Computed values

r2SCAN meta-GGA run on SrBaGe4Sb4 in No. 10 (remark: doubtful: it includes the strain energy of another functional's geometry) finished: formation enthalpy = -0.32 eV/atom
GGA-PBEsol run on TaTi2Ge3 in No. 47 finished: formation enthalpy = -0.33 eV/atom
r2SCAN meta-GGA run on AlGa3P2Sb2 in No. 25 finished: formation enthalpy = -0.33 eV/atom
HSE06 hybrid DFT run on AlGdO3 in No. 167 finished: formation enthalpy = -3.39 eV/atom [expt.: AlGdO3 (perovskite, Pnma): formation enthalpy = -1785 kJ/mol (298 K)]
r2SCAN meta-GGA run on Cd2Au4YLa5 in No. 107 finished: formation enthalpy = -0.69 eV/atom
OFR2 run on SnAg in No. 10 (remark: doubtful: it includes the strain energy of another functional's geometry) finished: formation enthalpy = 0.14 eV/atom
GGA-PBEsol run on Zn2AgTa in No. 99 finished: formation enthalpy = 0.03 eV/atom
r2SCAN meta-GGA run on Zn2CdMgTe4 in No. 121 finished: formation enthalpy = -0.67 eV/atom
WC run on AuAgY2Te in No. 187 finished: formation enthalpy = -0.80 eV/atom
revTPSS run on RhScH6 in No. 166 finished: formation enthalpy = -0.16 eV/atom
GGA-PBEsol run on ZrZnAg2Te4 in No. 82 finished: formation enthalpy = -0.29 eV/atom
r2SCAN meta-GGA run on SrGeSe2 in No. 8 finished: formation enthalpy = -1.25 eV/atom
WC run on Mg2BaAs2 in No. 70 (remark: doubtful: it includes the strain energy of another functional's geometry) finished: formation enthalpy = -0.90 eV/atom
HSE06 hybrid DFT run on HgMg4STe4 in No. 160 finished: formation enthalpy = -0.95 eV/atom
r2SCAN+rVV10 run on ordered GaP0.4Sb0.6 in No. 160 finished: formation enthalpy = -0.24 eV/atom
DFT-LDA run on Ni2PdGe4 in No. 166 finished: formation enthalpy = -0.34 eV/atom
DFT-LDA run on FeSi2 in No. 136 (remark: doubtful: it includes the strain energy of another functional's geometry) finished: formation enthalpy = -0.18 eV/atom [expt.: FeSi2 (Cmce): formation enthalpy = -18.6 kcal/mol (298 K)]
GGA-PBEsol run on PtGe in No. 198 finished: formation enthalpy = -0.33 eV/atom [expt.: PtGe (Pnma): formation enthalpy = -90.79 kJ/mol, or -0.4705 eV/atom (direct synthesis calorimetry)]
r2SCAN-L run on CdPd2Ca2 in No. 71 finished: formation enthalpy = -0.65 eV/atom
r2SCAN meta-GGA run on Zr3HfGeSi in No. 5 finished: formation enthalpy = -0.80 eV/atom
r2SCAN meta-GGA run on Zn3Se2Te in No. 156 finished: formation enthalpy = -0.72 eV/atom
GGA-PBEsol run on Sr4As2BrI in No. 166 finished: formation enthalpy = -1.59 eV/atom
r2SCAN meta-GGA run on MgNb2Si2 in P4/mbm finished: formation enthalpy = -0.47 eV/atom
AM05 run on Pd2Co3In3 in P-62m (remark: doubtful: it includes the strain energy of another functional's geometry) finished: formation enthalpy = 0.09 eV/atom